DFT results

Au3Cu (Pm-3m), -4.5% uniaxial strain along [111], other dimensions held by HSE06 (remark: doubtful) → density of states N(E) averaged over approximately EF ± 0.2 eV 0.233 states/eV per atom, mean Fermi speed 10.80 10⁵ m/s
Cs2PbSeSO8 (R3m) by r²SCAN → atomic volume 17 Å³/atom
ordered Ti0.25Zr0.75 (Pm-3m) by PBEsol+DMFT → maximum dynamically screened moment of a d shell in the paramagnetic state 0.280 μ_B, largest instantaneous d-electron local moment 1.656 μ_B, mass enhancement m*/m 1.093
intermetallic WPd4 (I4/m) by MACE-MPA-0 (machine-learned potential) → C44 125.8 GPa, Poisson's ratio (Voigt–Reuss–Hill average) 0.324, longitudinal acoustic velocity (polycrystalline average) 4.957 km s⁻¹, S-wave velocity of the polycrystalline material 2.530 km s⁻¹, Debye temperature from elastic wave velocities 340.4 K
zinc thallium fluoride ZnTlF6 (P-1) by r2SCAN+D3(BJ) → density 5.869 g/cm^3, mean NN distance 1.959 Å, unit cell dimension a 5.136 Å, unit-cell edge length b 5.137 Å, c 5.600 Å, mean distance d_avg of the 4 nearest atoms from the Zn site 1.933 Å
intermetallic NbMoCu2Al4 (P-4m2) by PET-OMat-S (machine-learned potential) → atomic volume 15 Å³/atom
PdIn (P6/mmm) by r²SCAN → min. optical phonon freq. at Γ (imag. as negative) 66.86 1/cm, phonon contribution to the basal-plane electrical resistivity at 300 K 30.98 μΩ cm, phonon contribution to the c-axis resistivity at 300 K 4.977 μΩ cm, λ 0.324, electronic mean free path at T = 300 K 12.87 nm
C3BrN (P21/m) by HSE06+D3 → min. optical phonon freq. at Γ (imag. as negative) 25.72 1/cm
chromium metal (Cr) (Pm-3n) by LDA → density of states N(E) averaged over approximately EF ± 0.4 eV 0.866 states/eV per atom
yttrium tin nitride YSnN2 (R-3m) by RPA@r2SCAN → formation enthalpy -0.5 eV/atom
zinc-blende boron monoarsenide by r2SCAN+SOC (remark: doubtful: it includes the strain energy of another functional's geometry) → formation enthalpy -0.1 eV/atom
LuCN2F (Cmcm) by r²SCAN → CBM effective mass 0.55 m_0
SrAgZnSi2 (I-4m2) by SevenNet-l3i5 (machine-learned potential) → bulk modulus B0 65 GPa
calcium silver oxide CaAgO2 (C2/m) by PBEsol → formation enthalpy -1.6 eV/atom
2H-gold by PBEsol → density of states N(E) averaged over approximately EF ± 0.2 eV 0.297 states/eV per atom, mean Fermi speed 12.91 10⁵ m/s, shear modulus (VRH average) 30.24 GPa, Young's modulus (Voigt–Reuss–Hill average) 85.73 GPa, Poisson's ratio (Voigt–Reuss–Hill average) 0.418, longitudinal acoustic velocity (polycrystalline average) 3.336 km s⁻¹ [measured: Au (Fm-3m): shear modulus 28 GPa (hard), Young's modulus 82.7 GPa (298 K), Poisson's ratio 0.42, longitudinal speed of sound 3240 m/s (293 K, hard-drawn)]
LaPd2PtAuAg (Cm) by r2SCAN+SOC → atomic volume 19 Å³/atom
barium silver bismuth telluride BaAgBiTe3 (P21/m) by r²SCAN (remark: without LO-TO splitting) → highest Γ-point phonon frequency 123 1/cm
strontium bismuth oxide SrBiO3 (R-3) by HSE06 → atomic volume 16 Å³/atom [measured: SrBiO3 (P21/c): volume 15.38 Å³/atom (diffraction)]
Heusler Rh2CuSn by HSE06 (remark: doubtful: it includes the strain energy of another functional's geometry) → formation enthalpy -0.5 eV/atom
Ti2N2O (I4/mmm), on the lattice of Zr2N2O by DD-r2SCANH → computed minimum direct band gap 2.202 eV
cadmium manganese titanium oxide CdMn2TiO6 (R3) by evGW@r2SCAN → computed bandgap 3.1 eV
TaVIr6Al4 (I4/mmm), -1.2% uniaxial strain along [001] by PBEsol+DMFT → maximum dynamically screened moment of a d shell in the paramagnetic state 0.581 μ_B, largest instantaneous d-electron local moment 1.955 μ_B, mass enhancement m*/m 1.286
Pb3MgS4 (R-3m) by r²SCAN → direction-averaged hole mass mh (harmonic mean) 0.214 m_0
scandium gallium nitride ScGa2N3 (Imm2) by r²SCAN → atomic volume 12 Å³/atom
Cu2CdSiSe2Te2 (C2) by r²SCAN (remark: without LO-TO splitting) → highest Γ-point phonon frequency 382 1/cm
intermetallic CoAg5 (Cmmm) by PBEsol (remark: not the ground state) → magnetic moment per atom 0.3 Bohr magnetons per atom
ScZrRuPt (F-43m) by BLYP → atomic volume 19 Å³/atom
barium chromium fluoride BaCrF6 (R-3m), -1% biaxial strain in the (0001) plane by r2SCAN+SOC (remark: doubtful: the run may have ended in a false, metastable or unconverged electronic or spin state) → density of states N(E) averaged over approximately EF ± 0.2 eV 0.625 states/eV per atom
Ag2HgGeS4 (I-42m), -3% biaxial strain in the (001) plane by LDA → min. optical phonon freq. at Γ (imag. as negative) 25.09 1/cm
intermetallic Sc3ZrCu2 (P4/mmm), +1.2% biaxial strain in the (001) plane by r²SCAN → density of states N(E) averaged over approximately EF ± 0.2 eV 0.835 states/eV per atom, strain-induced change in total energy 2.611 meV per atom, mean biaxial stress (tension positive) 1.717 GPa
zirconium platinum arsenide Zr3Pt4As4 (I-42m) by WC → computed minimum direct band gap 0.249 eV
hafnium nickel silicide HfNi2Si2 (I4/mmm), at 15 GPa by r2SCAN+rVV10 → density of states N(E) averaged over approximately EF ± 0.2 eV 0.494 states/eV per atom